DFT results

| Crystal | Space group | Case | Method | Remark | Result | expt. |
|---|---|---|---|---|---|---|
| monoclinic AuAsO4 | C2/c | - | HSE06 | - | calculated VBM–CBM gap 3.74 eV | - |
| orthorhombic ScMoO4 | Pbcn | - | r2SCAN+U | - | atomic volume 11.5 Å³/atom | - |
| (001)-oriented monoclinic YSbS3 surface | P21/m | - | r2SCAN+D4 | - | E_vac − E_VBM 6.03 eV | - |
| tetragonal CrTaO5 | P4/n | - | r2SCAN+U+rVV10 | - | maximum atomic magnetic moment μ_max 0.87 μB; net magnetization 0.13 T; absolute spin polarisation at the Fermi level 100 %; energy by which FM order is favored over the best competing order 21 meV per magnetic atom | - |
| rhombohedral NaCu3S3 | R-3m | no spin | r2SCAN | - | density 3.78 g/cm3; crystal binding energy relative to isolated atoms 3.44 eV per atom; density of states at the Fermi energy 0.476 per eV per atom | - |
| orthorhombic La3SbN2 | Cmcm | - | HSE06 | - | calculated minimum direct energy gap 1.48 eV | - |
| Ge2Te3 | P-31m | temperature: 300, mass of: Ge, mass: 12.0 | Boltzmann equation in r2SCAN+rVV10, with Ge's mass set to 12 | without scattering by electrons | κ_L along b at 300 K (r2SCAN, phonon BTE, modified mass for one element) 3.94 W/mK; phonon thermal conductivity in the c direction at 300 K from the BTE with r2SCAN force constants and one element assigned a different mass 1.39 W/mK | - |
| rhombohedral LaCu3S3 | R-3 | - | r2SCAN | - | modulus of rigidity 33 GPa; modulus of elasticity 87 GPa | - |
| (10-12)-oriented hexagonal LaSiO3F surface | P-62c | - | r2SCAN | - | E_surf 1.10 J m⁻² | - |
| α-MoSi2 | I4/mmm | - | r2SCAN+rVV10 | - | transport spin polarization (negative if minority spins dominate) 0.00 %; Fermi velocity (RMS average) 6.40 10⁵ m/s; lowest Drude plasma frequency in any crystal direction 2.17 eV; resistivity–mean free path product 58.0 10⁻¹⁶ Ω m²; ρ × λ (best axis) 49.0 10⁻¹⁶ Ω m²; ρλ along the worst axis 63.9 10⁻¹⁶ Ω m² | - |
| orthorhombic ordered ScSe0.75S0.25 | Cmmm | - | r2SCAN | - | E_form -1.89 eV per atom | - |
| orthorhombic NaErTi2O6 | Pmc21 | - | r2SCAN, static, by perturbation theory | - | largest zero-frequency second-harmonic coefficient d for co-polarized fields 17.20 pm/V; powder-averaged static SHG coefficient 8.53 pm/V | - |
| orthorhombic Ca5In2As6 | Pbam | - | Boltzmann equation in r2SCAN+rVV10 | - | off-diagonal share of the lattice thermal conductivity at 300 K from r2SCAN Boltzmann transport 10.34 %; κ_L,max/κ_L,min at 300 K (r2SCAN, BTE) 1.87; r2SCAN BTE phonon thermal conductivity κ_ph in the direction of poorest heat conduction at 300 K 1.66 W/mK; mean relative phonon linewidth at 300 K (BTE, r2SCAN) 1.70 %; direction-averaged lattice thermal conductivity κ_L at 300 K from dispersion-corrected r2SCAN 2.17 W/mK | - |
| monoclinic Cu2CdSiTeS3 | Cm | - | r2SCAN+rVV10 | - | E_form -0.50 eV per atom | - |
| tetragonal BeHgGe2P4 | I-4 | - | HSE06 with spin-orbit coupling where it matters, averaged at 300 K, over all directions | - | ⟨m_h*⟩ (HSE06) 0.39 m_0 | - |
| hexagonal ScMgIn | P-62m | - | r2SCAN+rVV10 | - | compression modulus 63 GPa | - |
| orthorhombic Ca3Ga4O9 | Cmm2 | - | r2SCAN0 | - | atomic volume 13.1 Å³/atom | volume 13.39 Å³/atom (diffraction) |
| HfSnTe3 | Pnma | - | r2SCAN+rVV10 | - | calculated VBM–CBM gap 0.48 eV | - |
| tetragonal Ag2HgSiSe4 | I-42m | - | r2SCAN | - | EPC constant λ at a p-type doping level of 0.1 holes/atom (r2SCAN) 0.79; logarithmic average phonon frequency ω_log at 0.1 holes per atom in r2SCAN 5.5 meV; T_c (anisotropic, r2SCAN, 0.1 holes/atom) 2.8 K; r2SCAN-calculated critical temperature for superconductivity at a hole doping level of 0.1 per atom 2.5 K | - |
| MgTiN2 | R-3m | - | HSE06 | - | calculated minimum direct energy gap 2.59 eV; density 4.30 g/cm3; energy relative to the most stable decomposition products -122 meV per atom | - |
| (111)-oriented orthorhombic Cu2MgIn2S5 surface | C2221 | - | r2SCAN+rVV10 | may be polar | E_surf 0.75 J m⁻² | - |
| rhombohedral MgNi4O8 | R-3m | - | r2SCAN+U, quasi-harmonic to first order | - | axial thermal expansivity α_a at 300 K using r2SCAN with a Hubbard U correction 5.2 ppm/K; b-axis thermal expansion coefficient at 300 K (r2SCAN+U) 5.2 ppm/K; linear thermal expansion coefficient α_c at 300 K calculated with r²SCAN+U 9.8 ppm/K | - |
| SrVS3 | Cmc21 | - | r2SCAN | - | density 3.36 g/cm3; energy relative to the most stable decomposition products 75 meV per atom; crystal binding energy relative to isolated atoms 4.61 eV per atom | - |
| tetragonal Mg2CdZn2Te5 | I-4m2 | - | r2SCAN with the gap of HSE06, with independent particles | - | imaginary refractive index k of the film at 633 nm 0.00; index of refraction of the film at 633 nm 2.73 | - |
| trigonal NaSbTeO6 | P-31c | temperature: 300, mass of: Sb, mass: 74.9 | Boltzmann equation in r2SCAN, with Sb's mass set to 74.9 | - | κ_l,avg (300 K, BTE, r2SCAN, mass of one element modified) 11.80 W/mK; phonon thermal conductivity κ_ph in the highest-κ direction at 300 K, from the Boltzmann equation with r2SCAN and a modified mass for one element 16.79 W/mK; lattice thermal conductivity along the least conductive direction at 300 K (BTE, r2SCAN, one element's atomic mass modified) 1.83 W/mK; r2SCAN-BTE phonon thermal conductivity anisotropy factor (highest/lowest direction) at 300 K after changing the atomic mass of one element 9.17; mean phonon thermal conductivity of the isotopically pure crystal at 300 K from the Boltzmann transport equation in r2SCAN, with the mass of one element altered 11.99 W/mK; mean fractional linewidth ⟨Γ/ω⟩ at T = 300 K from the phonon BTE (r2SCAN, one element assigned a different mass) 1.31 % | - |
| CsLaHgTe3 | Cmcm | - | r2SCAN+rVV10 | - | density 6.09 g/cm3; energy relative to the most stable decomposition products -32 meV per atom; crystal binding energy relative to isolated atoms 3.47 eV per atom | - |
| ReIr3 | P63/mmc | - | r2SCAN | - | transport spin polarization (negative if minority spins dominate) 0.00 %; lowest Drude plasma frequency in any crystal direction 5.50 eV; ħω_p (largest principal component) 5.80 eV; resistivity–mean free path product 7.6 10⁻¹⁶ Ω m²; ρ × λ (best axis) 6.9 10⁻¹⁶ Ω m²; ρλ along the worst axis 7.9 10⁻¹⁶ Ω m² | - |
| (101)-oriented orthorhombic La2Pt4Ga3 surface | Cmce | - | r2SCAN | - | work function 3.83 eV | - |
| chekhovichite (Bi2Te3O8(TeO3)) | - | - | r2SCAN+rVV10 | - | modulus of rigidity 29 GPa; modulus of elasticity 73 GPa | - |
| trigonal MgZn2N2 | P-3m1 | - | HSE06 | - | calculated VBM–CBM gap 1.45 eV | - |
| tetragonal Pd7ZnP2 | I4/mmm | - | PBEsol | - | 300 K nanowire resistivity for a square cross section 8 nm on a side 28.7 uOhm cm | - |
| tetragonal Nb3As | P42/n | - | r2SCAN | - | compression modulus 192 GPa | - |